[PBEsol] ordered W₀.₇₅Mo₀.₂₅O₃ (space group Pmm2), +0.5% biaxial strain in the (010) plane: strain-induced change in total energy = 0.391 meV atom⁻¹, avg. in-plane stress (+ = tension) = 1.162 GPa
[r²SCAN] copper zinc germanium sulfide (space group Ama2): unit-cell parameter a = 7.511 Å, lattice constant b = 7.505 Å, lattice parameter c = 10.52 Å, ρ = 4.405 g/cc, mean nearest-neighbour distance = 2.264 Å [experiment: Cu2ZnGeS4 (orthorhombic wurtz-stannite, Pmn21): density 4.35 g/cm³ (calculated from X-ray cell)]
[PBEsol] AuAsSe₄ (space group C2/c): volume = 26 Å3/atom
[vdW-DF-C09] tetragonal perovskite barium titanate, +1.2% uniaxial strain along [110]: volume = 13 Å3/atom [experiment: unstrained BaTiO3 (P4mm): volume 12.86 Å³/atom (diffraction)]
[MVS] CO2 (space group P42/mnm), at 3 GPa (remark: doubtful): hole effective mass (harmonic mean over directions) = 2.429 m_0
[PBEsol] Al₄NAs₂Sb (space group R3m): volume = 21 Å3/atom
[CHGNet 0.3.0 (machine-learned potential)] Ti₄SrBa₅O₁₄ (space group Amm2), +0.5% uniaxial strain along [001]: strain-induced change in total energy = 0.097 meV atom⁻¹, σ (uniaxial, tension positive) = 0.480 GPa
[HSE06] ZnHg₅Se₅Te (space group P3), +3% biaxial strain in the (0001) plane: computed minimum vertical band gap = 0.194 eV